[HSE12s] monoclinic BaSeF₆ (space group C2): calculated electronic band gap = 5.92 eV
[optB86b-vdW+SOC] tetragonal MnCoZrSi₂ (space group I4̄m2): DOS within ~0.2 eV of EF = 0.987 states/eV per atom, largest on-site spin moment = 1.365 μB, largest orbital moment magnitude on any atom = 0.021 μB
[MS2] GeBr2 (space group P63mc): calculated electronic band gap = 2.43 eV
[HSE06] tetragonal Pt₄In₃Ge (space group I4/mmm): DOS within ~0.2 eV of EF = 0.291 states/eV per atom
[HSE06+D3(BJ)] monoclinic C₆H₂F₄O₂ (space group P2₁/c), under biaxial strain of +1% in the (010) plane: calculated smallest valence-to-conduction band gap at the same k-point = 4.338 eV, strain energy = 0.212 meV per atom, mean biaxial stress (tension positive) = 0.304 GPa
[MACE-MPA-0 (machine-learned potential)] monoclinic FeAlSi (space group C2/m): Voigt–Reuss–Hill shear modulus = 59.36 GPa, polycrystalline Young's modulus (Hill) = 153.1 GPa, Poisson's ratio (Voigt–Reuss–Hill average) = 0.289, polycrystalline longitudinal elastic wave velocity vl = 6.695 km/s, transverse sound velocity vt of the polycrystalline aggregate = 3.644 km/s, ΘD (elastic) = 505.4 K
[SevenNet-l3i5 (machine-learned potential)] tetragonal TiAu₂Zn (space group P4/mmm) (remark: without LO-TO splitting): highest phonon wavenumber at q = 0 (without LO–TO splitting) = 236 cm^-1
[PET-OMat-S (machine-learned potential)] hexagonal YRu (space group P6₃/mmc): incompressibility = 94 GPa
[r2SCAN] hexagonal KSnP (space group P6₃mc): harmonic average of the effective mass of holes over crystal directions = 0.452 mₑ
[vdW-DF-cx] rhombohedral Mo₃Pt₂Cu₃ (space group R32) (remark: doubtful: it includes the strain energy of another functional's geometry): E_form = 0.11 eV/atom
[LDA] cubic Cs₂RbAuF₆ (space group Fm3̄m) (remark: doubtful: a missing or small moment may come from starting with too little spin, or none): DOS within ~0.2 eV of EF = 0.993 states/eV per atom
[PBEsol] UFeS3 (space group Cmcm), +2.4% uniaxial strain along [001], other dimensions held: mean distance to the closest neighbouring atom = 2.387 Å, smallest first-neighbour distance of iron = 2.297 Å, longest Fe bond length in the first coordination shell = 2.299 Å
[r²SCAN+rVV10] orthorhombic Ta₂WVS₈ (space group Imm2) (remark: doubtful: it includes the strain energy of another functional's geometry): E_form = -1.12 eV/atom
[AM05] ScP (space group P-6m2): E_form = -1.18 eV/atom [experimental value: ScP (Fm-3m): formation enthalpy -343 kJ/mol (298 K, Knudsen effusion at 1767-2209 K)]
[r2SCAN] PrMo2Si2C (space group P4/mmm), -0.75% biaxial strain in the (001) plane: mean atomic volume = 16.0 Å3/atom [experimental value: unstrained PrMo2Si2C (P4/mmm): volume 16.01 Å³/atom (295 K, diffraction)]
[r²SCAN+D3(BJ)] monoclinic SiF₄ (space group C2/c): effective mass of electrons = 0.63 mₑ